compound	space group	system	theory	remark	result	measured
MgNSbSi	P3m1	-	RPBE	doubtful: the gap is so narrow that the bands may be inverted	electron effective mass 0.28 m_e	-
C40 Si₂Ta	-	ε_biax = -1.5% in the (112̄0) plane	DFT (PBEsol)	-	strain normal to the (11-20) plane 0.701 %	-
Ba2ZrHfO6	P4/mmm	-	MACE-MPA-0+D3(BJ) (machine-learned potential)	-	volume 14.9 Å³/atom	-
TeZn	F4̄3m	-	rSCAN	-	calculated smallest direct gap 1.804 eV	band gap 2.39 eV (2 K)
anatase HfO₂	I4₁/amd	ε_biax = -1% in the (001) plane	DFT (PBE)	-	calculated band gap 4.56 eV	unstrained HfO2 (phase not stated): band gap 5.8 eV (approximate value)
Ge₂SbScTe₅	P3m1	ε_biax = -2% in the (0001) plane	rev-vdW-DF2	-	volume 28.4 Å³/atom	-
CaO₃Zr	Cm	ε_biax = -1.6% in the (010) plane	r2SCAN meta-GGA	-	volume 12.9 Å³/atom	unstrained CaO3Zr (Pm-3m): volume 12.99 Å³/atom (diffraction)
TiAgCoAl	P4mm	-	rSCAN	doubtful: it includes the strain energy of another functional's geometry	formation energy -0.26 eV/atom	-
Si4GeSn3	P2	-1% biaxial strain in the (001) plane	revPBE	-	density of states within about 0.2 eV of the Fermi level 0.023 states/eV per atom	-
Se₃W	P4̄2₁m	-	r2SCAN meta-GGA	doubtful: it includes the strain energy of another functional's geometry	formation energy 0.21 eV/atom	-
Hg₃Pb₃STe₅	Pmmm	-	r2SCAN meta-GGA	-	calculated band gap 0.00 eV	-
Li₂MgO₆Si₂	R3̄	at 3 gigapascals	PBE+D3	-	electron effective mass 0.46 m_e	-
Br₃Cs₄PSn	P6̄m2	-	DFT (PBE)	-	volume 52.1 Å³/atom	-
Mg3PAs	Cmme	-	DFT (PBEsol)	-	calculated smallest direct gap 0.581 eV	-
NTi	Fm3̄m	fixed VN cell	DFT (PBE)	-	density of states within about 0.2 eV of the Fermi level 0.374 states/eV per atom; mean Fermi velocity 7.726 10⁵ m/s; shear modulus (Hill average) 239.9 GPa; Young's modulus (Hill average) 601.4 GPa; elastic constant C11 880.5 GPa; elastic constant C12 169.5 GPa	unstrained NTi (Fm-3m): Young's modulus 440 GPa; unstrained NTi (cubic, Fm-3m): shear modulus 192 GPa, C11 631 GPa, C12 165 GPa
1T-PtS2	P-3m1	-2.4% biaxial strain in the (0001) plane	r2SCAN meta-GGA	-	calculated smallest direct gap 1.042 eV	-
ordered In₀.₅GaAl₀.₅O₃	R3	ε_biax = -0.5% in the (0001) plane	MACE-MPA-0 (machine-learned potential)	-	volume 10.3 Å³/atom	-
CoPdPt₂Si₄	Pm	-	DFT (PBE)	-	volume 14.3 Å³/atom	-
coesite (O₂Si)	-	ε_biax = -1.5% in the (001) plane	MACE-MPA-0 (machine-learned potential)	without LO-TO splitting	highest zone-center phonon 1215 cm-1	unstrained O2Si (rutile (stishovite), P42/mnm): highest zone-centre phonon 967 cm⁻¹ (Raman scattering)
brannerite-type O₆V₂Zn	-	at 4 gigapascals	r2SCAN meta-GGA	-	lattice constant a 9.167 Å; lattice constant b 3.489 Å; lattice constant c 6.454 Å; density 4.611 g/cm³; mean distance to the nearest neighbour 1.742 Å; shortest distance from O to its first shell of neighbours 1.670 Å	O6V2Zn (C2) at ambient pressure: density 4350 kg/m³, or 4.35 g/cm³; O6V2Zn (monoclinic ambient phase, C2/m): a = 9.265, b = 3.524, c = 6.589 Å (300 K, powder XRD, on the paper's own axes)
GaNbO₆Pb₂	P4/mmm	ε_biax = -0.5% in the (100) plane	DFT (PBEsol)	-	calculated smallest direct gap 1.079 eV	-
O₅TiW	Pmn2₁	-	DFT (PBEsol)	-	formation energy -2.51 eV/atom	-
BiKO₂	R3̄m	-	r²SCAN+SOC	-	electron effective mass 0.37 m_e	-
Zn3S2Se	C222	+2.4% uniaxial strain along [010]	PW91	-	calculated smallest direct gap 0.935 eV	-